DFT results

Calculations on orthorhombic ZrTiO₄ (zirconium titanate) in Pmn2₁, No. 31 with GGA-PBEsol yield a volume of 18.8 Å³ per atom.
With MACE-MPA-0 (machine-learned potential), we obtain for trigonal Co₂Cu in P3̄m1, No. 164 a volume of 11.3 Å³ per atom.
Calculations on AlAs (aluminum arsenide) with RPBE yield a volume of 24.0 Å³ per atom. In experiments on it, the volume is 22.67 Å³/atom (diffraction).
Calculations on hexagonal Ta₂VN₃ in P6̄, No. 174 with PET-OMAD-S (machine-learned potential) yield a volume of 10.5 Å³ per atom.
Calculations on tetragonal HfZrSiGeO₈ in I4̄m2, No. 119 with RPBE yield a volume of 11.9 Å³ per atom.
With GGA-PBE, we obtain for GaSb (gallium antimonide) a volume of 30.0 Å³ per atom.
With GGA-PBE, we obtain for monoclinic SiSn in Pm, No. 6 a volume of 27.8 Å³ per atom.
With GGA-PBEsol, we obtain for monoclinic CoCu in P2/m, No. 10 a volume of 10.9 Å³ per atom.
Calculations on tetragonal Fe₂CoPd in P4/mmm, No. 123 with PET-OMat-S (machine-learned potential) yield a volume of 12.7 Å³ per atom.
With GGA-PBE, we obtain for diamond cubic Si in Fd-3m a volume of 20.4 Å³ per atom. Experiment gives it a volume of 20.02 Å³/atom (diffraction).
Calculations on orthorhombic Al₄PAs₂Sb in Cmmm, No. 65 with r²SCAN yield a volume of 18.9 Å³ per atom.
Calculations on 2H-MoTe2 in P63/mmc with rev-vdW-DF2 yield a volume of 25.5 Å³ per atom. Measurements on MoTe2 (P63/mmc) find a volume of 24.96 Å³/atom (diffraction).
With GGA-PBEsol, we obtain for Ga7As3PSb3 in P1 a volume of 25.1 Å³ per atom.
Calculations on SnPb2S3 in Immm with LDA yield a volume of 24.0 Å³ per atom.
With PBE+D3(BJ), we obtain for rhombohedral MoW₃S₈ in R3m, No. 160 a volume of 17.3 Å³ per atom.
With MACE-MPA-0 (machine-learned potential), we obtain for tetragonal CaPd₂As₂ in P4/mmm, No. 123 a volume of 19.2 Å³ per atom.
Calculations on monoclinic SbGaSe₂Te in C2/m, No. 12 with vdW-DF-C09 yield a volume of 26.2 Å³ per atom.
Calculations on Cu (copper) with GGA-PBEsol yield a volume of 11.3 Å³ per atom. Measurements on it find a volume of 11.81 Å³/atom (diffraction).
With GGA-PBEsol, we obtain for RuNi2Al3 in Cmmm a volume of 12.3 Å³ per atom.
With Stillinger-Weber (force field), we obtain for tetragonal Hg₂TeSe in P4̄m2, No. 115 a volume of 30.8 Å³ per atom.
Calculations on orthorhombic TaNbC₂ in Pmm2, No. 25 with PET-OMat-S (machine-learned potential) yield a volume of 11.7 Å³ per atom.
With r²SCAN, we obtain for ScCu2N2I in P-6m2 a volume of 14.5 Å³ per atom.
With GGA-PBE, we obtain for SrCaMoWO8 in I-4 a volume of 14.3 Å³ per atom.
Calculations on luzonite-type InGa₃N₄ with PET-OMat-S (machine-learned potential) yield a volume of 12.8 Å³ per atom.
Calculations on hcp Li in P63/mmc with PET-OMat-S (machine-learned potential) yield a volume of 20.1 Å³ per atom. In experiments on Li (P63/mmc), the volume is 21.34 Å³/atom (78 K, diffraction).
Calculations on 1T-tantalum(IV) sulfide with rVV10 yield a volume of 19.9 Å³ per atom. As measured, TaS2 (Fmm2) has a volume of 35.06 Å³/atom (diffraction).
With GGA-PBE, we obtain for tetragonal Sr₄Hf₂ZrTiO₁₂ in P4/m, No. 83 a volume of 13.6 Å³ per atom.
With r²SCAN, we obtain for NaLaZrTiO6 in P2/m a volume of 12.6 Å³ per atom.
With GGA-PBEsol, we obtain for monoclinic Mg₄SSeTe₂ in Pm, No. 6 a volume of 28.5 Å³ per atom.
Calculations on orthorhombic Y₂Mn₂AlSb in Amm2, No. 38 with GGA-PBEsol yield a volume of 20.3 Å³ per atom.
Calculations on Sb in Im-3m with PET-OMAD-S (machine-learned potential) yield a volume of 25.9 Å³ per atom. Experiment gives Sb (R-3m) a volume of 29.96 Å³/atom (4 K, diffraction).
With r²SCAN, we obtain for Pb8Se3STe4 in I4/mmm a volume of 32.0 Å³ per atom.